Na2AgBi3S6 (space group P-1, triclinic), neutral bismuth-on-sodium antisite, 24-atom cell by PBE => mean outward shift of the defect site's first shell of neighbours -0.058 Å, largest shift of a host atom 0.104 Å
(010)-oriented ordered NiGe0.5Si0.5 surface (space group Pmc21, orthorhombic), 5.6 Å film by PBEsol => density of states within about 0.2 eV of the Fermi level 0.642 states/eV per atom
Cd5S4Se (space group R3m), (11-20) surface, 4.2 Å film by r2SCAN => calculated smallest direct gap 2.441 eV
(010)-oriented Ga2AlAsSb2 surface (space group Imm2, orthorhombic), 8.6 Å film by r²SCAN+rVV10 => electron affinity 4.0 eV
La3Al3N2O6 (space group Cm, monoclinic) by HSEsol => calculated widest gap near the Fermi level 3.590 eV, calculated gap between filled and empty levels 3.590 eV
In2AlGaN4 (space group Pm, monoclinic), neutral aluminum-on-indium antisite (site 2 of 2), 32-atom cell by PBE => calculated widest gap near the Fermi level 0.870 eV, calculated gap between filled and empty levels 0.870 eV
gallium orthoniobate (GaNbO4) (space group Cmmm, orthorhombic) by PBEsol => volume 11 Å³/atom; vs measured: GaNbO4 (C2): volume = 12.59 Å³/atom (diffraction)
B2NP (space group Cm) by r²SCANh => calculated widest gap near the Fermi level 1.595 eV, calculated gap between filled and empty levels 1.595 eV
Ti2Pd3Si2 (space group R3m, rhombohedral) by PET-OMat-S (machine-learned potential) => bulk modulus 118 GPa
ordered GaP0.8As0.2 (space group Cm, monoclinic) by GFN1-xTB (tight binding) => volume 23 Å³/atom
Cs3Rb3Cl3IBr2 (space group Cmm2), neutral Cl vacancy (next to 2 Br, 4 Cl, 4 Cs and 4 Rb), 36-atom cell by RPBE (remark: doubtful: the moment doesn't fit the electron count, so bands are partly filled on this k-mesh) => net spin moment of the cell 0.833 μB, largest spin moment on one atom 0.095 μB
(11-20)-oriented PbCdSeTe surface (space group R3m, rhombohedral), 8.7 Å film by revPBE => electron affinity 3.3 eV
Mn2P2As3BrCl2 (space group Cm) by HSE06 => calculated band gap 0.0 eV
Ba2ZrSnP2Cl2, isolated sheet by PBEsol (remark: doubtful: the result may have an error that comes from the set-up or the analysis) => lattice constant a 4.640 Å
GeBiTe2 (space group R-3m), neutral Te-on-Ge antisite, 28-atom cell by PBE (remark: doubtful) => density of states within about 0.4 eV of the Fermi level 0.505 states/eV per atom
PbSnCl4 (space group Pmn21, orthorhombic) by PBE => energy of formation -1.1 eV/atom
Y2GeMoS8 (space group I-4m2, tetragonal) by LDA (remark: doubtful: it includes the strain energy of another functional's geometry) => energy of formation -1.1 eV/atom
(100)-oriented BaPtSi3 surface (space group I4mm, tetragonal), 4.4 Å film by WC (remark: doubtful: it includes the strain energy of another functional's geometry) => surface energy 1.1 J/m2
Cs2PtCl3F3 (space group Fmm2), neutral Cl-on-Pt antisite, 36-atom cell, from the pure elements by PET-OMat-S (machine-learned potential) (remark: doubtful: the cell's symmetry or starting geometry may have kept it from a lower structure) => defect formation energy 5.0 eV
PtAs2 (space group Pa-3) by optB88-vdW (remark: doubtful: it includes the strain energy of another functional's geometry) => energy of formation -0.5 eV/atom; vs measured: formation enthalpy = -176 kJ/mol, or -0.607 eV per atom (give or take 0.051, at 298 K, from decomposition pressures by torsion effusion)
titanium(IV) oxide (TiO2) (space group P6222, hexagonal) by GW (G0W0 from PBE) => calculated band gap 5.5 eV; vs measured: TiO2 (phase not stated): band gap = 3.0 eV (bulk)
cotunnite-type tin dichloride, aluminum substitutional on tin, 25% Al by LDA => calculated widest gap near the Fermi level 1.783 eV, calculated gap between filled and empty levels 0.353 eV; vs measured: undoped SnCl2 (Pnma): band gap = 3.9 eV (300 K, diffuse reflectance)
4H-SnS2 (space group P63mc), sheet, 2 layers by HSE06@PBE => electron affinity 5.1 eV; vs measured: SnS2 (P-3m1): electron affinity = 4.16 eV (single crystal, 300 K, slight surface contamination, possible band bending, XPS and IPES)
Ni3S2, (10-11) film, about 12 Å thick by revPBE => density of states within about 0.2 eV of the Fermi level 0.530 states/eV per atom
Na3SbO3 (space group I-43m, cubic), neutral antimony vacancy, 28-atom cell, from the pure elements by rSCAN (remark: doubtful: it includes the strain energy of another functional's geometry) => defect formation energy 7.7 eV
(100)-oriented CaPd2Si2 surface (space group I4/mmm, tetragonal), 6.2 Å film by PBEsol => surface energy 1.3 J/m2
W3GeSi5 (space group Cm, monoclinic) by PBEsol => lattice constant a 8.519 Å, lattice constant b 3.223 Å, lattice constant c 9.676 Å, density 10.33 g/cm³, mean distance to the nearest neighbour 2.603 Å, β of the conventional cell 112.2 °
Zn4ZrP2As2 (space group P4/mmm, tetragonal), germanium substitutional on arsenic (8-fold site), 12.5% Ge by PBE => density of states within about 0.4 eV of the Fermi level 0.190 states/eV per atom
Zn2SnSiN4 (space group Pc, monoclinic) by PET-OMAD-S (machine-learned potential) => shear modulus (Hill average) 77.15 GPa, Young's modulus (Hill average) 200.4 GPa, highest zone-centre vibration of the computed cell 816.8 cm⁻¹
(010)-oriented ordered Ge0.5Si0.5O2 surface (space group P21/c, monoclinic), 4.4 Å film by PBE => calculated smallest direct gap 3.050 eV
ordered Ge0.125Si0.875 (space group R3m, rhombohedral) by PBEsol => calculated widest gap near the Fermi level 0.425 eV, calculated gap between filled and empty levels 0.425 eV
(001)-oriented bcc indium metal surface, 11.4 Å film by PBE => mean distance to the nearest neighbour 3.258 Å, distance between the film's outermost nuclei 9.287 Å, shortest distance between two atoms 3.256 Å